First-principles data

GW (G0W0@PBE) gives ordered Mg0.75Zn0.25O (P4/mmm, #123) a computed minimum direct band gap of 5.299 eV. PET-OMat-S (machine-learned potential) gives Ga2ScN3 (P6_3mc, #186) an elastic constant C44 of 51.36 GPa, a Poisson's ratio ν_H in the Hill approximation of 0.297, a polycrystalline longitudinal sound velocity of 7.019 km s⁻¹, a polycrystalline transverse sound velocity of 3.773 km s⁻¹ and a θ_D^el of 537.0 K. r²SCAN predicts that ordered Rb0.5K0.5NbO3 (P4/mmm, #123) ([001] axis strained uniaxially by -0.8%) has a mean lateral strain ε_lat of 0.137 %. GGA-PBE predicts that a freestanding sheet of ordered Sc2Te1.5Se1.5 has an electron affinity of 4.8 eV. WC predicts that Na6CTe (Pmmm) has an atomic volume of 32 Å³/atom. PET-OMat-S (machine-learned potential) predicts that TaVO4 (P-42_1m, #113) has an atomic volume of 12 Å³/atom. PET-OMat-S+D3(BJ) (machine-learned potential) gives ordered InTe0.5Se0.25S0.25 (P3m1, #156) an incompressibility of 27 GPa. GGA-PBEsol gives zinc blende ZrC an atomic volume of 16 Å³/atom. In the lab, ZrC (Fm-3m) shows a volume of 12.98 Å³/atom (298 K, diffraction). PET-OMAD-S (machine-learned potential) predicts that ordered TiGe0.25Si1.75 (C2, #5) ([001] axis strained uniaxially by -1.5%) has a strain energy per atom of 3.564 meV/atom and a tension-positive uniaxial stress of -5.566 GPa. GGA-PBEsol predicts that MnNiAsBr (P3m1, #156) (under an applied pressure of 12 GPa) has an atomic volume of 15 Å³/atom. GGA-PBE gives NiO (Fm-3m) (+1.6% biaxial strain in the (110) plane) (remark: not the ground state) an atomic volume of 9 Å³/atom. Experimentally, unstrained NiO (Fm-3m) has a volume of 9.12 Å³/atom (diffraction). r²SCAN predicts that MgZnSiO4 (Imma, #74) ([010] axis strained uniaxially by +2.4%) has a maximum first-shell bond length around magnesium of 2.084 Å and a mean lateral strain ε_lat of -0.667 %. rVV10 gives ScPbPBr2 (P-6m2, #187) an atomic volume of 36 Å³/atom. GGA-PBE gives ordered IrGe0.5Si0.5 (P2_1, #4) ((001)-plane biaxial strain: +0.75%) a strain energy per atom of 1.300 meV/atom and a ⟨σ_∥⟩ (tension positive) of 2.085 GPa. GGA-PBEsol gives Ba2MgCl4I2 (I4/mmm, #139) (remark: doubtful) a CBM effective mass of 0.42 m₀. GGA-PBE predicts that VNCl (Cmmm) has a min. optical phonon freq. at Γ (imag. as negative) of -416.6 cm-1.